First-principles data

monoclinic LuSiO2N in C2/c, No. 15 | an estimate of Ce³⁺'s light (PBEsol ΔSCF and a learned potential's force constants, scaled to measurement) | estimated Ce³⁺ 5d–4f photoluminescence (PL) energy 3.34 eV
triclinic Ta2In5La5Sr4O24 in P-1, No. 2, (101) surface | r2SCAN meta-GGA | surface energy 1.19 J m⁻²